DFT results

Compound	Space group	Case	Functional	Remark	Result	lab value
La3Cu2Ge4	C2/m	uniaxial [100] strain of -1.2%	DFT-PBEsol	-	density of states N(E) averaged over approximately EF ± 0.2 eV 0.431 states/eV per atom; energy relative to the unstrained structure 1.460 meV/atom; axial stress under uniaxial loading (tensile positive) -1.565 GPa	-
ZrTeHI	R3m	-	RPA@r2SCAN	-	E_f -0.98 eV/atom	-
Ag2TeCl6	R-3	(11-20) in-plane biaxial strain of -0.5%	r2SCAN+D3(BJ)	-	energy relative to the unstrained structure 0.201 meV/atom; half-trace of the in-plane stress tensor (compression negative) -0.138 GPa	-
HfPdCdAl	F-43m	-	HISS	-	density of states N(E) averaged over approximately EF ± 0.2 eV 0.284 states/eV per atom; Fermi velocity averaged over the Fermi surface 8.429 10⁵ m/s; modulus of rigidity (Hill average) 25.42 GPa; E_Hill 71.74 GPa; second-order elastic constant C11 145.4 GPa; second-order elastic constant C12 128.8 GPa	-
Sr2AsF	R-3m	-	hybrid DFT (HSE06)	doubtful	mh* (harmonic average over directions) 0.658 m0	-
LuNi2Si3	I4/mmm	-	MS1	doubtful: it includes the strain energy of another functional's geometry	E_f -0.59 eV/atom	-
In4Al3Sb4As3	Imm2	in the unit cell of Ga4Al3Sb4As3	DFT-PBEsol	-	electron effective mass m* 0.13 m0	-
Hg2Zn5Te7	I-4m2	-	hybrid DFT (HSE06)	-	V/N 30.7 A^3/atom	-
C49 ZrSi2	-	under 5 GPa pressure	DFT (r2SCAN)	-	density of states N(E) averaged over approximately EF ± 0.2 eV 0.208 states/eV per atom	-
La2RhIn4Ge2	I4/mmm	-	DFT (r2SCAN)	-	density of states N(E) averaged over approximately EF ± 0.2 eV 0.411 states/eV per atom; modulus of rigidity (Hill average) 42.20 GPa; E_Hill 106.3 GPa; second-order elastic constant C11 127.5 GPa; second-order elastic constant C12 44.79 GPa; second-order elastic constant C13 42.80 GPa	-
CaAuAg3	I4mm	-	MACE-MPA-0 (machine-learned potential)	-	E_f -0.27 eV/atom	-
CaGaAsO	P63mc	-	hybrid DFT (HSE06)	-	a 3.901 Å; c 11.55 Å; crystal density 4.381 g/cm3; average nearest-neighbor distance 2.128 Å; minimum distance from Ga to its nearest neighbors 1.868 Å; maximum distance from Ga to its first-shell neighbors 1.868 Å	-
Mo2CrMn3	R-3m	-	DFT (r2SCAN)	-	E_f 0.25 eV/atom	-
Cs2TiI6	Fm-3m	-	DFT-PBEsol	without LO-TO splitting	highest Γ-point phonon frequency 194 cm-1	-
Ba2AgNiSb2	P-6m2	-	DFT-PBEsol	-	K0 51 GPa	-
RbLi2BrCl2	Immm	-	hybrid DFT (HSE06)	-	maximum distance from Rb to its first-shell neighbors 3.483 Å	-
UAs2	Pnma	-	DFT-PBEsol	-	density of states N(E) averaged over approximately EF ± 0.4 eV 1.877 states/eV per atom; spin polarisation near the Fermi level 76.72 %; largest single-site spin moment (m_max) 1.710 μB	UAs2 (tetragonal, P4/nmm): ordered moment 1.6 μB (for U, neutron diffraction)
RbKGe2H6	Pm	-	vdW-DF3-opt2	-	calculated Eg 2.30 eV	-
MnB4	Immm	-	HISS	-	density of states N(E) averaged over approximately EF ± 0.2 eV 0.048 states/eV per atom; spin polarisation near the Fermi level -13.44 %; largest single-site spin moment (m_max) 0.826 μB	-
Ru2B3	P63/mmc	under 15 GPa pressure	DFT (LDA)	-	density of states N(E) averaged over approximately EF ± 0.2 eV 0.192 states/eV per atom	-
orthorhombic CrI2	-	-	HSE06+D3	-	calculated Eg 2.14 eV	-
Ca4AsS2Cl	I4/mmm	-	PET-OMAD-S (machine-learned potential)	-	K0 51 GPa	-
MgLa2	I4/mmm	-	PET-MAD-S 1.6 (machine-learned potential)	-	V/N 32.7 A^3/atom	-
KTlCl4	I41/a	+4.5% biaxial strain in the (100) plane, other dimensions held	PET-MAD-S 1.6 (machine-learned potential)	-	energy relative to the unstrained structure 9.773 meV/atom; half-trace of the in-plane stress tensor (compression negative) 0.987 GPa	-
ZnInGaSe3Te	P1	ordered, space group P1, 50% unlike pairs	GW (G0W0@r2SCAN)	-	calculated Eg 1.87 eV	-
In3Al5As3Sb5	R3m	in the unit cell of Ga3Al5As3Sb5	PET-OMat-S (machine-learned potential)	-	K0 67 GPa	-
C10H24Cu2N4O8	P-1	-	r2SCAN+D4	not the ground state	V/N 8.4 A^3/atom	volume 8.57 Å³/atom (123 K, diffraction)
InMnVH6	P312	-	DFT (r2SCAN)	doubtful: the cell isn't fully relaxed	magnetization M 0.11 μB/atom	-
Hf2GeSiO8	P-4m2	-	DFT-PBEsol	without LO-TO splitting	highest Γ-point phonon frequency 828 cm-1	-
Mg2Sc2Pd3Pt9	I4/mmm	-	optB88-vdW	-	calculated Eg 0.00 eV	-
RbLiIrCl6	P312	-	MACE-MPA-0 (machine-learned potential)	-	wavenumber of the lowest-lying optical phonon at the Brillouin zone centre (negative if imaginary) 42.89 cm-1	-
B-Ta2O5	-	uniaxial [100] strain of -3%	DFT-PBEsol	-	energy relative to the unstrained structure 9.112 meV/atom; axial stress under uniaxial loading (tensile positive) -7.866 GPa	-